Calculated properties

## indium antimonide In₃Sb₂ (#164)
PET-MAD-S 1.6 (machine-learned potential) results
volume: 30 Å³ per atom

## K2NiF4-type Rb2ZnF4 (I4/mmm)
DFT-r2SCAN results
volume: 17 Å³ per atom

## cinnabar (mercury sulfide) (#154), -0.8% (112̄0) biaxial strain
DFT (LDA) results
volume: 22 Å³ per atom
experimental value: unstrained HgS (P3221): volume 23.55 Å³/atom (diffraction)

## ordered In₀.₆Ga₀.₄Sb (#160)
PET-OMat-S (machine-learned potential) results
volume: 34 Å³ per atom

## scheelite-type lutetium orthovanadate, under 5 GPa
HSE12s results
volume: 11 Å³ per atom
experimental value: LuVO4 (I41/amd) at ambient pressure: volume 12.80 Å³/atom (298 K, diffraction)

## MgLu₂Ag intermetallic (#225)
DFT-HSE06 results
volume: 24 Å³ per atom

## potassium orthovanadate (K₃VO₄) (#121), +2% (001) biaxial strain
PET-OMat-S (machine-learned potential) results
volume: 21 Å³ per atom
experimental value: unstrained K3VO4 (I-42m): volume 17.82 Å³/atom (diffraction)

## bismuth oxyselenide (Bi₂O₂Se) (#139), under 10 GPa
DFT (LDA) results
volume: 16 Å³ per atom
experimental value: Bi2O2Se (I4/mmm) at ambient pressure: volume 18.49 Å³/atom (diffraction)